hexagonal Zn2Mo3O8 in #186 by r2SCAN => formation energy from the elements -2.0 eV atom⁻¹
CsB3O5 in P212121 by revPBE+D3 => calculated band gap Eg 5.6 eV; vs experimental value: optical gap 7.42 eV (absorption edge)
CeB6 in Pm-3m by vdW-DF3-opt2 => orientation-averaged shear modulus G 124 GPa, isotropic modulus of elasticity E 302 GPa, Poisson coefficient ν in the isotropic approximation 0.214, elastic stiffness constant C11 492 GPa, elastic stiffness constant C12 17.8 GPa, elastic stiffness constant C13 17.8 GPa; vs experimental value: C11 473 GPa (CsCl-type), C12 19 GPa (CsCl-type)
orthorhombic Mg2Cu in #70 by vdW-DF3-opt2 => volume 18 Å³/atom; vs experimental value: volume 18.22 Å³/atom (diffraction)
monoclinic BaTi5O11 in #14 by RPBE (remark: of the electrons alone, at long wavelengths) => optical index n 2.38, optical anisotropy Δn 0.0523
zircon-type NdVO4 by PBEsol => unit-cell parameter a 7.333 Å, cell parameter along the c axis 6.387 Å; vs experimental value: a = 7.329, c = 6.436 Å (zircon)
inverse spinel CuFe2O4 in #74 by PBE+U => static dielectric constant 21; vs experimental value: CuFe2O4 (phase not stated): static permittivity 9.24 (polycrystal, real part at 4.55 GHz)
Ti2InC MAX phase by r2SCAN => compression modulus 138 GPa; vs experimental value: bulk modulus 148 GPa (MAX phase)